DFT results

According to r2SCAN, SnGe (P4/nmm, tetragonal) has a theoretical electronic band gap of 0.00 eV.
At the HISS level, BaTiAs2 (P6_3/mmc, hexagonal) (+1.2% biaxial strain in the (0001) plane) shows a theoretical electronic band gap of 0.00 eV.
According to optB88-vdW, Ba3Mg4O7 (Immm, orthorhombic) has a theoretical electronic band gap of 0.00 eV.
According to rSCAN, Mg2La2CuAgP4 (Cm, monoclinic) has a theoretical electronic band gap of 0.85 eV.
At the PBEsol+SOC level, Co3PdN (Pm-3m) shows a theoretical electronic band gap of 0.00 eV.
According to HSE06, IrAgCu3 (Cm) (+1.2% biaxial strain in the (001) plane) has a theoretical electronic band gap of 0.00 eV.
When unstrained BAs (zincblende, F-43m) is measured, the band gap is 1.83 eV (single crystal, UV-Vis transmission). According to HSE06, BAs (R-3m) (on the lattice of BP) has a theoretical electronic band gap of 1.03 eV.
According to rMGGAC, Ga4AlN2As3 (R3m, rhombohedral) has a theoretical electronic band gap of 0.00 eV.
At the RS-DDH level, InAl2N3 (P-3m1, trigonal) (at 3 GPa) shows a theoretical electronic band gap of 3.99 eV.
At the HSE06 level, TaMoRu3Ir3 (P-6m2) shows a theoretical electronic band gap of 0.00 eV.
At the r2SCAN level, NiPd2Cu3P6 (R-3, rhombohedral) shows a theoretical electronic band gap of 0.00 eV.
At the HSE06 level, MgCN2 (R-3m, rhombohedral) (+2% biaxial strain in the (11-20) plane, other dimensions held) shows a theoretical electronic band gap of 4.90 eV.
At the HSE06 level, HfGeO4 (I4_1/a, tetragonal) (-1.2% uniaxial strain along [100]) shows a theoretical electronic band gap of 6.19 eV.
In the lab, unstrained GaS (P63/mmc) shows a band gap of 2.5 eV. According to LDA, beta-GaS (+3% uniaxial strain along [11-20]) has a theoretical electronic band gap of 0.99 eV.
According to SG4, Ru3WO8 (Immm) has a theoretical electronic band gap of 0.00 eV.
According to r2SCAN, Ca2PdIn (Cmmm, orthorhombic) has a theoretical electronic band gap of 0.00 eV.
At the r2SCAN level, HfTiNbN3 (I4mm, tetragonal) (at 3 GPa) shows a theoretical electronic band gap of 0.00 eV.
At the HSE06 level, V4CrFe (P4/mmm, tetragonal) (+2% biaxial strain in the (001) plane, other dimensions held) shows a theoretical electronic band gap of 0.00 eV.
According to GW (G₀W₀@r2SCAN), KNaTiF6 (P312, trigonal) (+3% biaxial strain in the (10-10) plane, other dimensions held) has a theoretical electronic band gap of 9.90 eV.
According to vdW-DF-cx, Cu2ZnSiS2Te2 (C2, monoclinic) (-0.75% biaxial strain in the (001) plane) has a theoretical electronic band gap of 0.80 eV.
According to HSE12s, TiIrZnCu (F-43m, cubic) has a theoretical electronic band gap of 0.00 eV.
According to HSE06, Nb5Mo3 (P4/mmm, tetragonal) (+2% biaxial strain in the (100) plane) has a theoretical electronic band gap of 0.00 eV.
According to rVV10, V2CAs2 (C2/m, monoclinic) has a theoretical electronic band gap of 0.00 eV.
At the PBEsol+SOC level, Pt3Au (P-6m2, hexagonal) shows a theoretical electronic band gap of 0.00 eV.
According to HSE06, CsRbAgSb (Ama2, orthorhombic) has a theoretical electronic band gap of 1.72 eV.
At the evGW0@PBEsol level, Co4As2P2SeS3 (P1) shows a theoretical electronic band gap of 1.42 eV.
At the LDA (VWN) level, Rb2KTlI4 (P2/m) (-2.4% uniaxial strain along [100]) shows a theoretical electronic band gap of 3.24 eV.
According to r2SCAN, Sn2Ge2STe3 (R3m, rhombohedral) (-1.5% biaxial strain in the (0001) plane) has a theoretical electronic band gap of 0.28 eV.
When unstrained BeSe (F-43m) is measured, the band gap is 4.2 eV. At the HSE06+D3(BJ) level, BeSe (P-3m1, trigonal) (on the lattice of BeS) shows a theoretical electronic band gap of 3.28 eV.
According to WC, Al3BN2P2 (P-4m2, tetragonal) has a theoretical electronic band gap of 0.27 eV.
According to r2SCAN, CsNa2Bi (Fm-3m, cubic) has a theoretical electronic band gap of 0.64 eV.
At the PBEsol level, Pd9InSb2 (P-3m1, trigonal) (+2.25% shear strain between [0001] and [1-100]) shows a theoretical electronic band gap of 0.00 eV.